| formula | symmetry | case | theory | remark | result | lab value |
|---|---|---|---|---|---|---|
| rhombohedral TaS2 | R-3m | sheet, 1-layer slab | PBE+D3(BJ) | - | energy of cleavage 0.54 J/m2 | - |
| tetragonal ScTaFe3Pt3 | P-4m2 | Fe_Pt[0] (next to 4 Fe, 4 Pt and 4 Sc), -1% biaxial (001) strain, 32-atom supercell, elemental reference states | PET-OMat-S (machine-learned potential) | - | formation enthalpy 1.79 eV | - |
| orthorhombic Ta2NbN5 | Cmc21 | - | DFT (PBEsol) | - | electron effective mass 0.38 m0 | - |
| rhombohedral ordered Mg0.5Cd0.5Se (11-20) | R-3m | 5.9 Å thick | DFT (PBE) | - | work function Φ 4.55 eV | - |
| trigonal ZrTe2 | P-3m1 | sheet, 3-layer | optB88-vdW | - | work function Φ 5.12 eV | - |
| monoclinic ordered TiSi0.5Ge0.5 | P2/m | Si_Ti[0], biaxially strained by +1.5% in the (001) plane (ordered-cell indices), supercell of 24 atoms, chemical potentials of the pure elements | PET-OMat-S (machine-learned potential) | - | formation enthalpy 1.68 eV | - |
| body-centered cubic Au | - | - | DFT (PBE) | - | cell volume per atom 18.0 Å³ per atom | Au (Fm-3m): volume 16.96 Å³/atom (diffraction) |
| rhombohedral AlBN2 (11-20) | R3m | 7.1 Å thick | rev-vdW-DF2 | doubtful: it includes the strain energy of another functional's geometry | γ_surf 1.61 J/m2 | - |
| rhombohedral InGaAsSb (11-20) | R3m | 4.4 Å thick | DFT (PBE) | - | electron affinity (EA) 3.75 eV | - |
| monoclinic GaAl2BN4 | Pm | V_Ga[0], 32 atoms per supercell | r²SCAN0 | doubtful | theoretical largest energy gap near the Fermi level 1.568 eV | - |
| Ag2As2S3Te2Se | Cm | - | DFT (PBE) | - | formation energy 0.03 eV per atom | - |
| RbW2O6 | Fd-3m | - | DFT-LDA | - | cell volume per atom 15.0 Å³ per atom | - |
| alpha′-Ga2S3 | Cc | - | DFT (PBE) | - | cell volume per atom 23.0 Å³ per atom | volume 21.34 Å³/atom (294 K, diffraction) |
| tetragonal SnPb3O4 | I4mm | sheet, 2-layer | r²SCAN+rVV10 | doubtful | electron affinity (EA) 1.85 eV | - |
| monoclinic W2Mo2S7Te | Cm | V_S[0] (site 2 of 7), 24 atoms per supercell | HSEsol | - | theoretical largest energy gap near the Fermi level 0.434 eV; theoretical energy gap between occupied and unoccupied states 0.434 eV | - |
| L11 NiCu | - | - | r2SCAN meta-GGA | - | formation energy 0.05 eV per atom | - |
| tetragonal ZnInGaTe4 | I-4 | - | PBEsol0 | - | theoretical band gap 2.15 eV | - |
| orthorhombic TiSnSe4 | Pmn21 | - | rVV10 | - | mean density of states in a window of roughly ±0.4 eV centred on EF 0.401 states/eV per atom | - |
| thortveitite-type Y2Si2O7 | - | - | SCAN | - | mh* (harmonic average over directions) 2.574 m0 | - |
| monoclinic ordered Hg0.2Mg0.8S | Cm | Cl_S (site 2 of 5), 1 out of 15 | r2SCAN meta-GGA | doubtful: the moment doesn't fit the electron count, so bands are partly filled on this k-mesh | cell spin magnetic moment 0.556 μB; largest local spin magnetic moment μ_spin 0.059 μB | - |
| WMoSe4 | Pmmn | sheet, 3 layers | PBE0@PBE | - | theoretical minimum vertical band gap 2.358 eV | bulk WMoSe4 (alloy, P63/mmc): smallest direct gap 1.56 eV (optical absorption at room temperature) |
| chalcopyrite CdGeAs2 | - | - | PBE+D3(BJ)+SOC | doubtful: so small a gap may close between the k-points | theoretical band gap 0.02 eV | band gap 0.53 eV |
| trigonal InGa2BP4 | P3m1 | Cd_In, 1 out of 4 | DFT (PBE) | - | mean density of states in a window of roughly ±0.4 eV centred on EF 0.083 states/eV per atom | - |
| HfNbS4 | - | V_Hf[0] in a sheet, 36-atom simulation cell, biaxially strained in-plane by +1%, relative to the pure elements | DFT-LDA | doubtful: it includes the strain energy of another functional's geometry | formation enthalpy 5.72 eV | - |